Computed values

Calculations on Li2PdCd [Fm-3m] with PBEsol+SOC yield a density of states within about 0.2 eV of the Fermi level of 0.315 states/eV per atom and a mean Fermi velocity of 9.021 10⁵ m/s. Calculations on Mo$_2$W$_2$ZrHf [Imm2, No. 44] (+2.25% biaxial strain in the (001) plane) with DFT-PBEsol yield a density of states within about 0.2 eV of the Fermi level of 0.502 states/eV per atom, an energy relative to the unstrained cell of 15.78 meV/atom and a mean in-plane stress, positive in tension of 6.165 GPa. With DFT (r2SCAN), we obtain for Ti$_2$SiN [R$\bar{3}$m, No. 166] (+2.25% biaxial strain in the (11-20) plane) a density of states within about 0.2 eV of the Fermi level of 0.638 states/eV per atom, a mean Fermi velocity of 4.052 10⁵ m/s, an energy relative to the unstrained cell of 11.55 meV/atom and a mean in-plane stress, positive in tension of 6.680 GPa. With DFT-PBE, we obtain for HfTi3Si3Ge [Pm] (+3.6% biaxial strain in the (010) plane, other dimensions held) a density of states within about 0.2 eV of the Fermi level of 0.368 states/eV per atom, an energy relative to the unstrained cell of 37.56 meV/atom and a mean in-plane stress, positive in tension of 9.790 GPa. Calculations on β-V$_2$H [C2/m, No. 12] with DFT-PBE yield a density of states within about 0.2 eV of the Fermi level of 0.732 states/eV per atom and a mean Fermi velocity of 3.349 10⁵ m/s. With revPBE, we obtain for VHfSi$_4$ [Amm2, No. 38] a density of states within about 0.2 eV of the Fermi level of 0.610 states/eV per atom. With DFT (LDA), we obtain for In$_4$NAs$_3$ [Pmm2, No. 25] (-2% biaxial strain in the (010) plane) a density of states within about 0.2 eV of the Fermi level of 0.060 states/eV per atom, an energy relative to the unstrained cell of 7.869 meV/atom and a mean in-plane stress, positive in tension of -2.562 GPa. Calculations on PbCa$_3$ [Pm$\bar{3}$m, No. 221] (+2% biaxial strain in the (110) plane, other dimensions held) with WC (remark: doubtful: the average over energy may be far from the value at the Fermi level itself, and can even change the other way) yield a density of states within about 0.2 eV of the Fermi level of 0.792 states/eV per atom and a mean Fermi velocity of 1.672 10⁵ m/s. With DFT-PBEsol, we obtain for Hg$_3$SnS$_3$Te [Pmm2, No. 25] a density of states within about 0.2 eV of the Fermi level of 0.254 states/eV per atom. Calculations on W2O3S3 [Cmm2] (at 2 GPa) with rev-vdW-DF2 yield a density of states within about 0.2 eV of the Fermi level of 0.125 states/eV per atom. Calculations on Zr4C3N [Pm-3m] with DFT (LDA) yield a density of states within about 0.2 eV of the Fermi level of 0.201 states/eV per atom. With RPBE, we obtain for PbCa$_2$BaSe [P4/mmm, No. 123] a density of states within about 0.2 eV of the Fermi level of 0.243 states/eV per atom, a shear modulus (Hill average) of 15.41 GPa, a Young's modulus (Hill average) of 38.42 GPa, an elastic constant C11 of 61.65 GPa, an elastic constant C12 of 11.45 GPa and an elastic constant C13 of 4.88 GPa. With WC, we obtain for A15 GaMo$_3$ (at 3 GPa) a density of states within about 0.2 eV of the Fermi level of 0.462 states/eV per atom. Calculations on NiCoMoSi$_6$ [Imm2, No. 44] with DFT (r2SCAN) yield a density of states within about 0.2 eV of the Fermi level of 0.251 states/eV per atom. With DFT-PBE, we obtain for PtMg$_2$Li [Fm$\bar{3}$m, No. 225] a density of states within about 0.2 eV of the Fermi level of 0.373 states/eV per atom, a mean Fermi velocity of 8.113 10⁵ m/s, a shear modulus (Hill average) of 36.67 GPa, a Young's modulus (Hill average) of 94.07 GPa, an elastic constant C11 of 98.46 GPa and an elastic constant C12 of 58.96 GPa. Calculations on Ni$_3$Ru [Pmmn, No. 59] (+3.38% shear strain between [001] and [100]) with DFT-PBE yield a density of states within about 0.2 eV of the Fermi level of 1.784 states/eV per atom. Calculations on AuB$_3$O$_6$ [C2, No. 5] (on the lattice of LaB3O6) with DFT-PBEsol yield a density of states within about 0.2 eV of the Fermi level of 0.419 states/eV per atom. Calculations on hexagonal Co$_2$Ge [P6$_3$/mmc, No. 194] (at 10 GPa) with WC yield a density of states within about 0.2 eV of the Fermi level of 0.980 states/eV per atom. Calculations on Ru$_2$TaTi [P4/mmm, No. 123] (-1% biaxial strain in the (110) plane) with optB88-vdW yield a density of states within about 0.2 eV of the Fermi level of 0.765 states/eV per atom and a mean Fermi velocity of 3.376 10⁵ m/s. Calculations on ordered PdGe$_{0.5}$Si$_{0.5}$ [Pmc2$_1$, No. 26] with DFT-PBEsol (remark: doubtful) yield a density of states within about 0.2 eV of the Fermi level of 0.245 states/eV per atom. With DFT-PBEsol, we obtain for Pd$_2$CaGe$_2$ [I4/mmm, No. 139] (on the lattice of CaNi2Ge2) a density of states within about 0.2 eV of the Fermi level of 0.528 states/eV per atom, a Drude plasma energy (mean over directions) of 5.021 eV, a Drude plasma energy (in the basal plane) of 4.716 eV, a Drude plasma energy (along c) of 5.581 eV, a resistivity times mean free path, ρλ (mean over directions) of 10.84 10⁻¹⁶ Ω m² and a resistivity times mean free path, ρλ (in the basal plane) of 10.78 10⁻¹⁶ Ω m². Calculations on TiHfCSi [Pmn2$_1$, No. 31] with DFT-PBEsol yield a density of states within about 0.2 eV of the Fermi level of 0.344 states/eV per atom. With vdW-DF, we obtain for Sn2C3 [R3m] a density of states within about 0.2 eV of the Fermi level of 0.151 states/eV per atom. With DFT (r2SCAN), we obtain for Sn$_2$Pb$_2$Au [Ccc2, No. 37] (+2% biaxial strain in the (001) plane, other dimensions held) a density of states within about 0.2 eV of the Fermi level of 0.525 states/eV per atom, an energy relative to the unstrained cell of 6.780 meV/atom and a mean in-plane stress, positive in tension of 1.846 GPa. Calculations on Sn$_2$Ru$_3$La [P6/mmm, No. 191] with PBE+rVV10L yield a density of states within about 0.2 eV of the Fermi level of 1.102 states/eV per atom, a spin polarisation near the Fermi level of -15.94 % and a largest spin moment on one atom of 0.346 μB. In experiments on unstrained FeB (Pnma), the ordered moment is 1.1 μB (for Fe, 4 K, magnetisation). Calculations on FeB [Pnma] (+2% biaxial strain in the (010) plane) with vdW-DF-cx yield a density of states within about 0.2 eV of the Fermi level of 0.773 states/eV per atom, a spin polarisation near the Fermi level of -72.40 % and a largest spin moment on one atom of 1.187 μB. With LDA (VWN), we obtain for antiperovskite RhFe$_3$N [Pm$\bar{3}$m, No. 221] (+0.5% biaxial strain in the (001) plane) a density of states within about 0.2 eV of the Fermi level of 1.110 states/eV per atom, a spin polarisation near the Fermi level of -21.41 % and a largest spin moment on one atom of 2.405 μB. With r2SCAN+rVV10, we obtain for rock-salt ScAs a density of states within about 0.2 eV of the Fermi level of 0.109 states/eV per atom. With DFT (LDA), we obtain for CoAu2Ag [Pmm2] (+1.5% biaxial strain in the (001) plane) a density of states within about 0.2 eV of the Fermi level of 1.212 states/eV per atom, a mean Fermi velocity of 2.483 10⁵ m/s, a spin polarisation near the Fermi level of -73.41 % and a largest spin moment on one atom of 1.766 μB. With DFT-PBE, we obtain for W3GeSi5 [Cm] (+1.5% shear strain between [001] and [010]) (remark: doubtful) a density of states within about 0.2 eV of the Fermi level of 0.116 states/eV per atom. Calculations on ZrSeTe [P3m1] with vdW-DF-C09 yield a density of states within about 0.2 eV of the Fermi level of 0.246 states/eV per atom and a mean Fermi velocity of 4.171 10⁵ m/s. Calculations on AlAg$_2$Co [P3m1, No. 156] (at 10 GPa) with LDA (VWN) yield a density of states within about 0.2 eV of the Fermi level of 0.620 states/eV per atom, a mean Fermi velocity of 4.175 10⁵ m/s, a spin polarisation near the Fermi level of -18.52 % and a largest spin moment on one atom of 0.692 μB.